Calculated properties

| Compound | Space group | Case | measured | Method | Remark | Result |
|---|---|---|---|---|---|---|
| VIn7Se8 (vanadium indium selenide) | Cm | far pair | - | r2SCAN+D3(BJ)-ATM | - | net spin magnetisation per cell 4 μ_B; max. atomic spin moment m_s 1.948 μ_B; E(pair) − E(isolated defects) -0.065 eV |
| ordered Ba2AsCl0.5I0.5 | P2/m | As_i^0, 32-atom cell | - | r2SCAN+rVV10 | - | net spin magnetisation per cell 1 μ_B; max. atomic spin moment m_s 0.263 μ_B |
| Hf4C2AsS | P-6m2 | (11-20) surface, 5.0 Å film | - | optB88-vdW | - | WF 3.9 eV |
| YCuOSe | P4/nmm | Zn substituting for Cu, 1 in 8 | undoped YCuOSe (tetragonal layered LaCuOS-type, P4/nmm): band gap = 2.58 eV (powder, diffuse reflectance) | hybrid DFT (HSE06) | - | computed widest band gap in the vicinity of the Fermi level 1.857 eV; computed energy separation between the highest filled and lowest empty states 0.000 eV |
| Sc2AsSe | R-3m | - | - | r2SCAN+SOC | doubtful: it includes the strain energy of another functional's geometry | enthalpy of formation -1.8 eV per atom |
| TiVO4 (titanium vanadium oxide) | I4_1md | N_O (next to 1 Ti and 2 V), 1 in 24 | - | DFT (r2SCAN) | - | substitution energy E_sub 3.4 eV |
| MgCu3Zn9 | P-1 | neutral Mg-on-Zn antisite (14-fold site), 26-atom cell | - | r2SCAN+D3(BJ) | - | DOS within ~0.4 eV of E_F 0.267 states/eV per atom |
| Al1 As2 Ga2 N1 | Cm | - | - | DFT-PBEsol | - | lowest zone-center optical phonon frequency (negative if imaginary) 78.19 cm^-1 |
| Sc6Zr2Ag intermetallic | P-62m | (10-10) surface plane, 7.3 Å film | - | DFT-PBEsol | - | DOS within ~0.2 eV of E_F 1.719 states/eV per atom |
| Cr3MnGa2 intermetallic | P4mm | Cr_Mn^0, 24-atom cell, from the pure elements | - | MACE-MPA-0 (machine-learned potential) | - | energy of formation 0.3 eV |
| Bi3 O4 Se2 Y1 | Amm2 | - | - | SevenNet-l3i5 (machine-learned potential) | - | atomic volume 19 Å^3/atom |
| Mg2Pd3Sn intermetallic | P-3m1 | (11-20) surface plane, 11.3 Å film | - | DFT-PBEsol | - | DOS within ~0.2 eV of E_F 0.416 states/eV per atom |
| CsRbPdSe2 (cesium rubidium palladium selenide) | C2/m | - | - | SevenNet-l3i5+D3(BJ) (machine-learned potential) | - | v_t (polycrystal) 1.461 km s⁻¹; Debye temperature Θ_D from the average sound velocity 155.8 K |
| Sr3PtGa3Ge2 | P-62m | (10-10) surface, 12.4 Å film | - | DFT-PBEsol | - | average nearest-neighbour interatomic distance 2.813 Å; film thickness measured between the outermost atomic centers 11.48 Å; shortest interatomic distance 2.673 Å |
| ordered Sn0.25Ge0.75O2 | C2 | Ga_Ge (site 2 of 2), 1 in 6 | - | PBEsol+D3(BJ) | doubtful: it includes the strain energy of another functional's geometry | substitution energy E_sub 2.1 eV |
| NbTi5C6 (niobium titanium carbide) | P-3m1 | v_C^0 (site 2 of 3), 48-atom cell | - | r2SCAN+D3(BJ) | - | DOS within ~0.4 eV of E_F 0.228 states/eV per atom |